Compound	Space group	Case	Theory	Computed band gap [eV]	experiment
Se4SnTi	C2/m, #12	(100) in-plane biaxial strain of +1.2%	HSEsol+SOC	0.00	-
BeSeTe4Zn4	Imm2, #44	(001) in-plane biaxial strain of +0.75%	r²SCAN+SOC	1.74	-
Ba3Be3As2PH3	R3	-	hybrid DFT (HSE06)	2.10	-
2H-SnS2	P-3m1	+2.25% shear strain between [1-100] and [0001]	HSE06+D3(BJ)	2.22	SnS2 (P-3m1): band gap = 2.28 eV (single crystal, p-type, halogen-free vapor transport, 5% excess sulfur)
ordered In0.25Ga0.25Al0.5P0.75Sb0.25	Cm, #8	-	hybrid DFT (HSE06)	1.57	-
MgCu2SnSe3Te	Cm	-	hybrid DFT (HSE06)	0.95	-
PtV8	I4/mmm, #139	-	TM	0.00	-
CaIO6RbSr	R3, #146	2.5 GPa	PBEsol0	5.73	-
CoCuSn4	P4/mmm	-	LAK	0.00	-
SrTiO3 (STO)	R-3, #148	ε_biax = +3% in the (10-10) plane, all other strains zero	DFT (r2SCAN)	3.97	unstrained SrTiO3 (perovskite, Pm-3m): band gap = 3.3 eV
HfS4Sr2	I4/mmm, #139	at the lattice parameters of Ba2HfS4	DFT (LDA)	0.46	-
Na4In2PSb	Amm2	-	hybrid DFT (HSE06)	0.00	-
WOBr3	C2/m	-2% uniaxial strain along [100]	r²SCAN+rVV10	0.00	-
NbTi2CN2	Amm2	-	HISS+SOC	0.00	-
cesium silver bismuth bromide double perovskite	-	2 GPa	HSE06@PBE	2.02	Cs2AgBiBr6 (Fm-3m) at ambient pressure: band gap = 1.79 eV (single crystal, 300 K, diffuse reflectance)
ZnTe (zinc telluride)	P6_422, #181	-	BEEF-vdW	0.22	ZnTe (F-43m): band gap = 2.26 eV (298 K)